Computed values

Formula & Space group & System & Method & Remark & Result & experiment \\
\hline
TbIrSi2 & Immm & - & GGA-PBE & - & net magnetic moment μ 1.50 Bohr magnetons per atom & - \\
K3SbTe4 & R3c & -0.8% uniaxial strain along [11-20] & PW91 & - & hole eff. mass (directional harmonic avg.) 0.941 m₀ & - \\
AlGaO3 & R32 & - & LDA & - & cell volume per atom 9.1 Å³ per atom & - \\
SnPb5C4Ge2 & P3m1 & at 1 GPa & GGA-PBEsol & - & density of states N(E) averaged over approximately EF ± 0.4 eV 0.243 states/eV per atom & - \\
Au2AgInSn4 & P2/m & on the lattice of Au2CuInSn4 & LAK & - & density of states N(E) averaged over approximately EF ± 0.2 eV 0.389 states/eV per atom & - \\
KSbV2O8 & R-3 & - & GGA-PBE & - & minimum optical phonon frequency ω_min at the Γ point (imaginary modes negative) 40.80 1/cm & - \\
PbS2O5 & P2_1/c & +3% biaxial strain in the (001) plane, other dimensions held & GGA-PBE & doubtful & electron effective mass m* 1.61 m₀ & - \\
Al2PAs & R3m & +2% biaxial strain in the (0001) plane & GGA-PBEsol & - & unit-cell parameter a 4.020 angstrom; unit-cell edge length c 19.11 angstrom; ρ 2.977 g/cm³; average nearest-neighbor distance ⟨dNN⟩ 2.409 angstrom; smallest first-neighbour distance of aluminum 2.373 angstrom; longest Al bond length in the first coordination shell 2.462 angstrom & - \\
MoO2Se & P4/mmm & at 5 GPa & GGA-PBE & - & unit-cell parameter a 3.750 angstrom; unit-cell edge length c 5.025 angstrom; ρ 4.864 g/cm³; average nearest-neighbor distance ⟨dNN⟩ 2.034 angstrom; smallest first-neighbour distance of selenium 2.512 angstrom; longest Se bond length in the first coordination shell 2.512 angstrom & - \\
palladium bromide & C2/c & +2.4% shear strain between [001] and [010] & PBE+D3(BJ) & - & minimum optical phonon frequency ω_min at the Γ point (imaginary modes negative) 30.27 1/cm & - \\
rock-salt NaCl & - & on the lattice of AgCl & WC & - & calculated Eg^dir 5.172 eV & unstrained NaCl (Fm-3m): band gap 8.8 eV (single crystal, approximate, from Wannier-Mott exciton series limit) \\
rhombohedral antimony & - & +1% uniaxial strain along [11-20] & r²SCAN & doubtful & density of states N(E) averaged over approximately EF ± 0.2 eV 0.055 states/eV per atom & - \\
Sc2InN3 & P4/mmm & +3% uniaxial strain along [001] & GGA-PBEsol & without LO-TO splitting & maximum zone-center phonon frequency (no LO-TO splitting) 578 1/cm & - \\
TiNiAl2 & I4/mmm & - & GGA-PBE & - & cell volume per atom 14.2 Å³ per atom & - \\
InScN2 & P3m1 & - & GGA-PBEsol & - & minimum optical phonon frequency ω_min at the Γ point (imaginary modes negative) 121.6 1/cm; average high-frequency dielectric constant 6.921 & - \\
Sn5Ge11 & P3m1 & - & PET-MAD-S 1.6 (machine-learned potential) & - & cell volume per atom 26.9 Å³ per atom & - \\
ZrSSe & - & sheet, on the lattice of TiSSe & HSEsol & doubtful: this k-mesh is coarse for a metal & E_vac − EF 5.47 eV & - \\
TaNbO5 & P2/m & -2.25% uniaxial strain along [010], other dimensions held & GGA-PBEsol & - & E_strain 4.452 meV atom⁻¹; uniaxial stress σ (positive in tension) -3.327 GPa & - \\
WVCN & Pm & on the lattice of WNbCN & r²SCAN & - & density of states N(E) averaged over approximately EF ± 0.2 eV 0.620 states/eV per atom & - \\
tetragonal rutile stannic oxide & - & - & GGA-PBE & - & cell volume per atom 12.8 Å³ per atom & volume 11.91 Å³/atom (diffraction) \\
YMoSe3 & P3m1 & +3.6% biaxial strain in the (0001) plane, other dimensions held & PBE+D3(BJ) & - & average nearest-neighbor distance ⟨dNN⟩ 2.578 angstrom; smallest first-neighbour distance of molybdenum 2.437 angstrom; longest Mo bond length in the first coordination shell 2.482 angstrom & - \\
germanium monoselenide & Pnma & on the lattice of SnSe & HSE & - & calculated electronic band gap 1.60 eV & unstrained GeSe (orthorhombic, Pnma): band gap 1.16 eV \\
CoAl3 & Pm-3m & +3% uniaxial strain along [111] & r²SCAN & without LO-TO splitting & maximum zone-center phonon frequency (no LO-TO splitting) 438 1/cm & - \\
LaYGa2O6 & R32 & at 15 GPa & HSE06@PBE & - & calculated electronic band gap 6.02 eV & - \\
SbBr3 & C2/m & - & PBE+D3(BJ) & - & unit-cell parameter a 6.979 angstrom; cell parameter along the b axis 12.10 angstrom; unit-cell edge length c 6.809 angstrom; ρ 4.436 g/cm³; average nearest-neighbor distance ⟨dNN⟩ 2.823 angstrom; β (conventional cell) 109.7 degrees & SbBr3 (phase not stated): density 4.35 g/cm³ (298 K) \\
GeSb2Se4 & - & sheet, +1.6% biaxial strain in its plane & vdW-DF-cx & doubtful & E_vac − EF 4.98 eV & - \\
YFe2Co & R-3m & - & GGA-PBE & - & calculated band gap on the k-point mesh, which may exceed the true gap (0 if below 0.1 eV) 0.00 eV & - \\
Pd2SbHg & Fm-3m & - & LDA & doubtful & average vF 7.799 10⁵ m/s & - \\
CuAu-ordered Ga2AsSb & - & on the lattice of In2AsSb & optB88-vdW & - & density of states N(E) averaged over approximately EF ± 0.2 eV 0.502 states/eV per atom & - \\
Ga3Al3NP5 & Cm & +1% uniaxial strain along [010] & GGA-PBE & - & cell volume per atom 19.2 Å³ per atom & - \\
Bi2SeTe2 & R3m & - & MACE-MPA-0+D3(BJ) (machine-learned potential) & - & G_VRH 16.64 GPa; isotropic Young's modulus in the Voigt–Reuss–Hill (VRH) scheme 43.01 GPa; second-order elastic constant C11 67.74 GPa; second-order elastic constant C12 24.71 GPa; second-order elastic constant C13 24.70 GPa; second-order elastic constant C33 38.61 GPa & - \\
CuNi3Sn2Bi & Cm & +1% uniaxial strain along [001] & GGA-PBE & - & density of states N(E) averaged over approximately EF ± 0.2 eV 0.581 states/eV per atom; E_strain 0.324 meV atom⁻¹; uniaxial stress σ (positive in tension) 0.578 GPa & - \\